Calculated properties

With BEEF-vdW, we obtain for orthorhombic Zr2CN (No. 51) an atomic volume of 12.6 A^3/atom.
With optB88-vdW, we obtain for monoclinic SnGeSe4 (No. 12) an atomic volume of 25.7 A^3/atom.
With HSE06 hybrid DFT, we obtain for tetragonal Ti-Li compound Ti3Li (No. 123) an atomic volume of 18.3 A^3/atom.
With SevenNet-l3i5 (machine-learned potential), we obtain for hexagonal Ti2RhPtSi2 (titanium rhodium platinum silicide) (No. 187) (remark: doubtful: it relaxed to a cell whose proportions differ from the given one's by over 8%) an atomic volume of 14.7 A^3/atom.
With PBE0-1/3, we obtain for HP3-SiS2 (-0.8% biaxial strain in the (001) plane) an atomic volume of 22.0 A^3/atom. Experimentally, unstrained SiS2 (I-42d) has a volume of 21.34 Å³/atom (diffraction).
Calculations on trigonal Sn2WMoS8 (tin tungsten molybdenum sulfide) (No. 156) with rVV10 yield an atomic volume of 20.8 A^3/atom.
Calculations on tetragonal Fe-Co-Ga compound FeCo3Ga4 (No. 123) with MACE-MPA-0 (machine-learned potential) yield an atomic volume of 12.0 A^3/atom.
Calculations on HgZn2SeTe2 (Imm2) (+1% uniaxial strain along [010]) with r2SCAN meta-GGA yield an atomic volume of 28.9 A^3/atom.
With DFT (PBEsol), we obtain for ScAg2InO4 (P-3m1) an atomic volume of 14.1 A^3/atom.
Calculations on CdAl4P4Te (R3m) (-2% uniaxial strain along [11-20]) with SevenNet-0 (machine-learned potential) yield an atomic volume of 22.8 A^3/atom.
Calculations on monoclinic PbS (lead sulfide) (No. 11) (at 6 GPa) with PET-OMAD-S (machine-learned potential) yield an atomic volume of 24.3 A^3/atom. Experiment gives PbS (Fm-3m) at ambient pressure a volume of 25.98 Å³/atom (200 K, diffraction).
Calculations on wurtzite BAs (P63mc) with PET-OMAD-S (machine-learned potential) yield an atomic volume of 13.7 A^3/atom. Experimentally, BAs (F-43m) has a volume of 13.63 Å³/atom (diffraction).